We ran r²SCAN+U on AlMoO4 (No. 113) and found that its magnetic moment is 0.0 μB/atom. When iron tetrapolyvanadate (No. 81) is calculated with r²SCAN+U, the maximum on-site magnetic moment is 3.66 Bohr magnetons, the saturation magnetic polarisation Js is 0.00 T and the energy of the lowest non-ferromagnetic order relative to the ferromagnetic state is -188.8 meV per magnetic atom. We ran r²SCAN+rVV10 on Cu2MoSe4 (No. 121) and found that its magnetic moment is 0.0 μB/atom. We ran r²SCAN linear response, Monte Carlo on CsCoScSe3 (No. 63) (transition: Néel) and found that its Néel temperature from linear-response theory is 104 K. When MoCrReB6 (No. 156) (NSP calculation) is calculated with DFT-r2SCAN, the density is 8.51 g/cc, the E_coh is 6.38 eV per atom and the density of states at the Fermi level is 0.31 per eV per atom. When TaV3Ru2B4 (No. 38) is calculated with DFT-r2SCAN, the maximum on-site magnetic moment is 0.46 Bohr magnetons, the saturation magnetic polarisation Js is 0.21 T, the absolute value of the spin polarization at EF is 30 % and the energy of the lowest non-ferromagnetic order relative to the ferromagnetic state is 3 meV per magnetic atom. We ran DFT-r2SCAN on manganese diboride (No. 191) (NSP calculation) and found that its shear modulus μ is 116 GPa and its Young's modulus (Y) is 308 GPa. Measurements on NiCl2 (R-3m) find a formation enthalpy of -305.3 kJ/mol (298 K). We ran DFT-PBE on nickel dichloride (No. 166) and found that its formation energy is -0.7 eV per atom. When zirconium nitride chloride (No. 198) is calculated with r²SCAN+rVV10, the density is 4.87 g/cc, the energy relative to competing phases is 304 meV per atom and the E_coh is 5.91 eV per atom. We ran DFT-r2SCAN on Ce2Ni3Zn14 (No. 166) (remark: the magnetic order is undecided) and found that its maximum on-site magnetic moment is 0.90 Bohr magnetons, its saturation magnetic polarisation Js is 0.08 T, its absolute value of the spin polarization at EF is 13 % and its energy of the lowest non-ferromagnetic order relative to the ferromagnetic state is -2 meV per magnetic atom. When YAuGe (P63mc) is measured, the volume is 20.52 Å³/atom (diffraction). We ran DFT-r2SCAN on YAuGe (No. 187) and found that its volume is 21 Å³ per atom. When barium hexafluoroplatinate(IV) (No. 148) is calculated with DFT-r2SCAN, the formation energy is -2.7 eV per atom. We ran DFT-r2SCAN on delafossite silver cobalt oxide (No. 166) and found that its shear modulus μ is 58 GPa and its Young's modulus (Y) is 158 GPa. We ran DFT-PBE on KTcCuH9 (No. 38) and found that its density is 2.54 g/cc, its energy relative to competing phases is 28 meV per atom and its E_coh is 2.73 eV per atom. When BiCd2I7 (No. 5) is calculated with an optimally tuned hybrid (PBE-based, with a spin-orbit correction), the theoretical difference between the minimum direct gap and the fundamental gap with the optimally tuned hybrid functional is 0.08 eV. We ran DFT-r2SCAN on Ca3Sc5N7 (No. 160) and found that its shear modulus μ is 95 GPa and its Young's modulus (Y) is 231 GPa. We ran DFT-r2SCAN on BaMn3CuP3 (No. 65) and found that its maximum on-site magnetic moment is 3.72 Bohr magnetons and its saturation magnetic polarisation Js is 0.00 T. When CaB8O7N4 (P1) is calculated with DFT-r2SCAN, the shear modulus μ is 44 GPa and the Young's modulus (Y) is 113 GPa. We ran DFT-HSE06 on Sn2P2S6 (P21/c) and found that its theoretical E_gap is 2.2 eV. When LuAgS2 (No. 166) is calculated with DFT-HSE06, the theoretical Eg^dir is 3.44 eV. We ran DFT-r2SCAN on PdCuAuZn2 (P4/nmm) (no spin) and found that its formation energy is -0.3 eV per atom. Experiment gives LaBr3 (P63/m) a formation enthalpy of -907.2 kJ/mol, or -2.351 eV/atom. We ran DFT-r2SCAN on hexagonal lanthanum(III) bromide (No. 176) and found that its formation energy is -2.3 eV per atom. When ErPdB4 (No. 139) is calculated with DFT-r2SCAN, the formation energy is -0.6 eV per atom. We ran DFT-r2SCAN on ordered SrTe0.2S0.8 (No. 166) and found that its volume is 29 Å³ per atom.